Within BEEF-vdW, barium sulphate (space group Pnma, orthorhombic) is found to have a lattice constant a of 9.027 Å, a lattice constant b of 5.595 Å and a lattice constant c of 7.302 Å. Experimentally, it has a = 8.884, b = 5.456, c = 7.157 Å (diffraction, on the paper's own axes).
Within PBE+D3, cubic cobalt diselenide (space group Pa3̄, cubic) is found to have a magnetic moment of 0.2 μB/atom.
Within revTPSS, Fe4O5 (space group Cmcm) is found to have a lattice constant a of 2.818 Å, a lattice constant b of 9.894 Å and a lattice constant c of 12.544 Å. When it is measured, a = 2.896, b = 9.822, c = 12.581 Å (diffraction, on the paper's own axes).
Within optB86b-vdW, VRu₂Si (space group Fm3̄m, cubic) is found to have a volume of 13 Å³/atom.
Within revPBE+D3, B1 sodium fluoride is found to have an isotropic shear modulus of 31.4 GPa, an isotropic Young's modulus of 76.9 GPa, an isotropic Poisson's ratio of 0.223, an elastic constant C11 of 104 GPa, an elastic constant C12 of 17.3 GPa and an elastic constant C13 of 17.3 GPa. In the lab, it shows a shear modulus of 31.16 GPa (NaCl structure, polycrystal, 298 K, Voigt-Reuss-Hill average of single-crystal constants, from single-crystal elastic constants), a Young's modulus of 77 GPa (polycrystal, 298 K), a Poisson's ratio of 0.24 (cubic, 293 K, polycrystal average from single-crystal data), a C11 of 97 GPa (cubic, single crystal, 298 K) and a C12 of 23.8 GPa.
Within PET-OMAD, Reuss's bound at 300 K, on a structure that the potential relaxed and DFT didn't, Ti2GaN (space group P63/mmc) is found to have a bulk modulus of 141 GPa. When Ti2GaN (P63/mmc) is measured, the bulk modulus is 189 GPa (powder, synchrotron XRD in a diamond anvil cell to 50 GPa).
gadolinium monosilicide (space group Pnma, orthorhombic) was studied in vdW-DF2, where its spin moment of Gd equals 7.02 μB.
Within HSE06+D3, ytterbium monoarsenide (space group Fm3̄m, cubic) is found to have a formation energy of -1.2 eV/atom. Measurements on it find a formation enthalpy of -61.8 kcal/mol (NaCl structure).